Computed values

1. Sn5O6 in P2_1/c, monoclinic, +2.4% uniaxial strain parallel to [001]: rev-vdW-DF2 lattice parameter a 13.71 Å, length of lattice vector b 4.836 Å, lattice parameter c 5.985 Å, ρ 5.778 g/cm^3, average nearest-neighbour interatomic distance 2.098 Å, smallest first-neighbour distance of oxygen 2.096 Å
2. MgS in P6_3mc, hexagonal, -0.5% uniaxial strain parallel to [1-100]: PBE lattice parameter a 4.020 Å, lattice parameter c 19.67 Å, ρ 2.033 g/cm^3, average nearest-neighbour interatomic distance 2.461 Å, smallest first-neighbour distance of sulfur 2.459 Å, longest S bond length in the first coordination shell 2.469 Å; vs expt.: unstrained MgS (cubic, Fm-3m): density 2.68 g/cm³ (298 K)
3. Na2MnCoAs2 in P-4m2, tetragonal, (110) in-plane biaxial strain of -0.8%: PBEsol (remark: doubtful) lattice parameter a 3.878 Å, lattice parameter c 6.933 Å, ρ 4.934 g/cm^3, average nearest-neighbour interatomic distance 2.555 Å, smallest first-neighbour distance of manganese 2.366 Å, longest Mn bond length in the first coordination shell 2.366 Å
4. Sr6V3MnO14 in Amm2, orthorhombic: PBE+U lattice parameter a 5.609 Å, length of lattice vector b 5.609 Å, lattice parameter c 20.02 Å
5. Sn4SSe3 in Pm, monoclinic: rev-vdW-DF2 lattice parameter a 4.446 Å, length of lattice vector b 4.151 Å, lattice parameter c 11.58 Å, ρ 5.778 g/cm^3, average nearest-neighbour interatomic distance 2.741 Å, interaxial angle β in the conventional cell 90.06 degrees
6. MoSSe in P-3m1, trigonal: PBE+D3(BJ) lattice parameter a 3.212 Å, lattice parameter c 12.42 Å, ρ 6.194 g/cm^3, average nearest-neighbour interatomic distance 2.444 Å
7. YSc2AlN4 in C2, monoclinic, (100) in-plane biaxial strain of +1.5%: PBEsol lattice parameter a 6.325 Å, length of lattice vector b 12.83 Å, lattice parameter c 5.621 Å, ρ 4.674 g/cm^3, average nearest-neighbour interatomic distance 2.169 Å, smallest first-neighbour distance of scandium 2.147 Å
8. Pt2Pd2GeSi3 in Pm, monoclinic, at a pressure of 20 GPa: r2SCAN lattice parameter a 5.449 Å, length of lattice vector b 3.460 Å, lattice parameter c 5.915 Å, ρ 11.32 g/cm^3, average nearest-neighbour interatomic distance 2.398 Å, smallest first-neighbour distance of platinum 2.390 Å
9. corundum-type Ga2O3, (0001) in-plane biaxial strain of -1%: PBE lattice parameter a 5.015 Å, lattice parameter c 13.74 Å, ρ 6.240 g/cm^3, average nearest-neighbour interatomic distance 1.944 Å, smallest first-neighbour distance of oxygen 1.944 Å, longest O bond length in the first coordination shell 2.099 Å; vs expt.: unstrained Ga2O3 (α (corundum), R-3c): a = 4.982, c = 13.433 Å; unstrained Ga2O3 (α, R-3c): density 6.4 g/cm³
10. TiMoH in Cm, monoclinic, (100) in-plane biaxial strain of -0.8%: PBE lattice parameter a 4.850 Å, length of lattice vector b 3.121 Å, lattice parameter c 4.539 Å, ρ 7.040 g/cm^3, average nearest-neighbour interatomic distance 1.861 Å, smallest first-neighbour distance of titanium 1.895 Å
11. NaNCO in R3m, rhombohedral, +0.8% uniaxial strain parallel to [0001]: PBE lattice parameter a 3.672 Å, lattice parameter c 15.31 Å, ρ 1.811 g/cm^3, average nearest-neighbour interatomic distance 1.524 Å, smallest first-neighbour distance of nitrogen 1.194 Å, longest N bond length in the first coordination shell 1.194 Å; vs expt.: unstrained NaNCO (F5_1 type, R3m): density 1.937 g/cm³; unstrained NaNCO (R3m): a = 3.576, c = 15.1 Å
12. YLuAl2O6 in P-3m1, trigonal: PBE lattice parameter a 3.419 Å, lattice parameter c 11.48 Å, ρ 5.909 g/cm^3, average nearest-neighbour interatomic distance 1.939 Å
13. Sc4Al3N7 in Immm, -1.2% biaxial strain in the (001) plane: PBEsol lattice parameter a 2.986 Å, length of lattice vector b 4.314 Å, lattice parameter c 21.35 Å, ρ 4.333 g/cm^3, average nearest-neighbour interatomic distance 2.095 Å, smallest first-neighbour distance of aluminum 2.019 Å
14. YScAl2N4 in Pmmm, orthorhombic: PBEsol lattice parameter a 3.122 Å, length of lattice vector b 4.454 Å, lattice parameter c 6.275 Å, ρ 4.640 g/cm^3, average nearest-neighbour interatomic distance 2.175 Å
15. RuPtS4 in Cmmm, at 6 GPa: PBEsol lattice parameter a 7.387 Å, length of lattice vector b 7.426 Å, lattice parameter c 3.683 Å, ρ 6.976 g/cm^3, average nearest-neighbour interatomic distance 2.284 Å, smallest first-neighbour distance of ruthenium 2.264 Å
16. La4AgAuCu2Se8 in P2, monoclinic, +1.5% uniaxial strain parallel to [010]: PBEsol lattice parameter a 7.565 Å, length of lattice vector b 6.531 Å, lattice parameter c 7.617 Å, ρ 7.145 g/cm^3, average nearest-neighbour interatomic distance 2.598 Å, smallest first-neighbour distance of copper 2.396 Å
17. HfGeO4 in Cmmm, orthorhombic, (001) in-plane biaxial strain of +1%: LDA lattice parameter a 6.519 Å, length of lattice vector b 6.642 Å, lattice parameter c 3.004 Å, ρ 8.047 g/cm^3, average nearest-neighbour interatomic distance 1.932 Å, smallest first-neighbour distance of oxygen 1.894 Å
18. Ni2In3 in P-3m1, trigonal, (0001) in-plane biaxial strain of -1%: PBE lattice parameter a 4.387 Å, lattice parameter c 5.402 Å, ρ 8.517 g/cm^3, average nearest-neighbour interatomic distance 2.658 Å, smallest first-neighbour distance of nickel 2.646 Å, longest Ni bond length in the first coordination shell 2.960 Å; vs expt.: unstrained Ni2In3 (δ', D5_13, P-3m1): a = 4.39, c = 5.3 Å
19. Al2NP in R3m, rhombohedral: r2SCAN lattice parameter a 3.458 Å, lattice parameter c 17.35 Å, ρ 2.743 g/cm^3, average nearest-neighbour interatomic distance 2.025 Å
20. GeSi2 in P-3m1, trigonal, (0001) in-plane biaxial strain of +2.4%: PBEsol lattice parameter a 3.987 Å, lattice parameter c 9.432 Å, ρ 3.294 g/cm^3, average nearest-neighbour interatomic distance 2.377 Å, smallest first-neighbour distance of silicon 2.351 Å, longest Si bond length in the first coordination shell 2.428 Å
21. MnFeNi6 in P4/mmm, tetragonal: PBEsol lattice parameter a 3.499 Å, lattice parameter c 7.005 Å, ρ 8.964 g/cm^3, average nearest-neighbour interatomic distance 2.461 Å, smallest first-neighbour distance of nickel 2.456 Å, longest Ni bond length in the first coordination shell 2.495 Å
22. BaCdPF in P4/nmm, tetragonal, (001) in-plane biaxial strain of +1.5%: LDA lattice parameter a 4.317 Å, lattice parameter c 9.054 Å, ρ 5.900 g/cm^3, average nearest-neighbour interatomic distance 2.632 Å, smallest first-neighbour distance of cadmium 2.675 Å, longest Cd bond length in the first coordination shell 3.052 Å; vs expt.: unstrained BaCdPF (P4/nmm): a = 4.33 Å (powder)
23. Ba2ZrTiO6 in P4/mmm, tetragonal, at a pressure of 16 GPa: PBEsol lattice parameter a 3.997 Å, lattice parameter c 7.931 Å, ρ 6.680 g/cm^3, average nearest-neighbour interatomic distance 2.121 Å, smallest first-neighbour distance of barium 2.766 Å, longest Ba bond length in the first coordination shell 2.865 Å
24. Cs2CuFeF6 in P-3m1, trigonal: PBE+U lattice parameter a 6.403 Å, lattice parameter c 5.455 Å